Calculated properties

Within HSE, the potassium gold bromide KAuBr2 (P63/mmc) (in the unit cell of KAuCl2) is found to have a calculated minimum vertical band gap of 4.544 eV.

the hafnium aluminum boride Hf3Al2B4 (R32) (under uniaxial strain of +0.8% in the [1-100] direction) was studied in DFT-LDA, where its electronic density of states near the Fermi level (within about 0.2 eV) equals 0.124 states/eV per atom, its strain-induced change in total energy equals 0.720 meV/atom and its uniaxial normal stress (compression negative) equals 2.408 GPa.

Within AM05, TaNb2CN2 (Amm2) is found to have a volume of 10.9 Å³ per atom.

hcp Al was studied in r²SCAN, where its basal-plane resistivity due to electron-phonon scattering at 300 K equals 2.598 μΩ-cm, its ρ_c (phonon-limited, 300 K) equals 2.194 μΩ-cm, its EPC constant λ equals 0.437 and its conduction-electron mean free path at 300 K equals 21.50 nm. In experiments on Al (fcc, Fm-3m), the resistivity is 2.7 μΩ cm (298 K) and the resistivity is 2.66 μΩ cm (300 K, eddy current conductivity). In experiments on Al (phase not stated), the electron–phonon coupling constant is 0.38 (by McMillan's formula, from measured Tc with mu* = 0.13).

the indium gallium aluminum antimonide In2GaAl3Sb6 (P31m) was studied in r²SCAN, where its lowest Γ-point phonon frequency excluding acoustic modes (imaginary reported as negative) equals 42.43 cm^-1.

Ga2B4As3Sb3 (P3m1) was studied in GGA-PBEsol, where its enthalpy of formation equals 0.16 eV per atom.

the barium selenide BaSe2 (I4/mcm) (in the unit cell of CaSe2) was studied in AM05, where its calculated minimum vertical band gap equals 1.422 eV.

Within GGA-PBEsol, Bi4Au3AgCa2Ba2 (Cm) is found to have an enthalpy of formation of -0.72 eV per atom.

Mg3BeSe2Te2 (Pmm2) was studied in TM, where its enthalpy of formation equals -0.85 eV per atom.

Within HSE, the sodium gallium indium chloride NaGaIn2Cl6 (R-3) is found to have a volume of 26.7 Å³ per atom.

Pt7Cu (Fm-3m) was studied in GFN1-xTB (tight binding) (remark: without LO-TO splitting), where its maximum zone-center phonon frequency (no LO-TO splitting) equals 165 cm^-1.

Within PET-OMAD-S (machine-learned potential), intermetallic Sr3CaMg2 (P4/mmm) (remark: without LO-TO splitting) is found to have a maximum zone-center phonon frequency (no LO-TO splitting) of 167 cm^-1.

Within HSE, the cadmium zinc oxide CdZn3O4 (R3m) is found to have a calculated energy band gap of 1.67 eV. When CdZn3O4 (alloy, P63mc) is measured, the band gap is 2.46 eV (film, near-band-edge luminescence).

Within rev-vdW-DF2, the hafnium platinum germanide HfPtGe (Pnma) is found to have an enthalpy of formation of -0.88 eV per atom.

the indium aluminum nitride InAl3N4 (Pm) ((010) plane strained biaxially by -1%) was studied in r²SCAN, where its volume equals 11.4 Å³ per atom.

Within AM05, In6SbPTe4 (C2/m) (remark: doubtful: it includes the strain energy of another functional's geometry) is found to have an enthalpy of formation of -0.20 eV per atom.

Within r2SCAN+rVV10, PtGe (P4/nmm) is found to have a calculated energy band gap of 0.00 eV. As measured, PtGe (B31, Pnma) has a band gap of 0 eV (a metal, no gap).

the barium hafnium zirconium oxide Ba2HfZrO6 (Fm-3m) ((001) plane strained biaxially by -2%) was studied in GGA-PBEsol, where its volume equals 14.0 Å³ per atom.

4H-SiC (under uniaxial strain of +0.8% in the [11-20] direction) was studied in ωB97X, where its calculated energy band gap equals 8.13 eV. In experiments on unstrained SiC (4H, P63mc), the band gap is 3.26 eV (indirect).

Rb4SSe (P4/mmm) ((001) plane strained biaxially by +0.5%) was studied in WC, where its strain-induced change in total energy equals 0.163 meV/atom and its direction-averaged in-plane stress σ_ip (positive for tension) equals 0.158 GPa.

Within GGA-PBEsol, the cadmium mercury sulfide Cd2HgS3 (P3m1) is found to have a volume of 24.9 Å³ per atom.

SiF4 (I-43m) (pressurized to 6 GPa) was studied in HSE06+D3, where its calculated energy band gap equals 10.42 eV.

InAlPSb (Pm) was studied in HSE, where its ω_max(Γ) of the simulation cell equals 386.6 cm^-1.

Within HSE, intermetallic WMoRu5Ir (Amm2) (remark: doubtful: it includes the strain energy of another functional's geometry) is found to have an enthalpy of formation of -0.18 eV per atom.